Simulation summary

Cu1 Ga3 K2 Se6 (C2/c) by PBEsol → mean atomic volume 25.9 Å³/atom [experiment: volume = 26.18 Å³/atom (293 K, diffraction)]
sodium triborate (NaB$_{3}$O$_{5}$) (P2$_{1}$/c) by B3LYP → mean atomic volume 11.5 Å³/atom [experiment: volume = 11.12 Å³/atom (diffraction)]
Gd1 S3 Sc1 (Pnma) by revPBE → mean atomic volume 22.2 Å³/atom [experiment: volume = 21.24 Å³/atom (diffraction)]
alpha-SnS (Pnma) by r2SCAN → mean atomic volume 25.6 Å³/atom [experiment: volume = 24.19 Å³/atom (diffraction)]
Ba2 O18 Te3 V4 (C2/c) by HSE06 → mean atomic volume 15.7 Å³/atom [experiment: volume = 15.09 Å³/atom (293 K, diffraction)]
inyoite (CaB$_{3}$O$_{3}$(OH)$_{5}$·4H$_{2}$O) by r2SCAN0 → mean atomic volume 8.3 Å³/atom
2H-tin(IV) sulfide by rev-vdW-DF2 → mean atomic volume 23.1 Å³/atom
CeB6 (Pm-3m) by HSEsol → mean atomic volume 9.9 Å³/atom [experiment: volume = 10.11 Å³/atom (100 K, diffraction)]
cubic BaZrO3 (Pm-3m) by r2SCAN → mean atomic volume 14.9 Å³/atom [experiment: volume = 14.73 Å³/atom (diffraction)]
Cs2AgBiBr6 (Fm-3m) by optB86b-vdW → mean atomic volume 35.8 Å³/atom
CdCl2-type nickel(II) chloride (R-3m) by optB86b-vdW → mean atomic volume 19.4 Å³/atom [experiment: volume = 20.31 Å³/atom (diffraction)]
Cl1 Na3 O4 W1 (P4/nmm) by vdW-DF3-opt2 → mean atomic volume 16.5 Å³/atom [experiment: volume = 16.83 Å³/atom (293 K, diffraction)]
ThRh3 (Pm-3m) by r2SCAN+D4 → mean atomic volume 17.1 Å³/atom [experiment: volume = 17.73 Å³/atom (diffraction)]
eta-TiNi3 (P63/mmc) by vdW-DF2 → mean atomic volume 12.6 Å³/atom [experiment: volume = 11.67 Å³/atom (diffraction)]
Cr23C6 (Fm-3m) by B3LYP → mean atomic volume 12.1 Å³/atom [experiment: volume = 10.41 Å³/atom (diffraction)]
Cs4 Ge1 P4 Se12 (Pca2$_{1}$) by BEEF-vdW → mean atomic volume 36.5 Å³/atom [experiment: volume = 32.01 Å³/atom (293 K, diffraction)]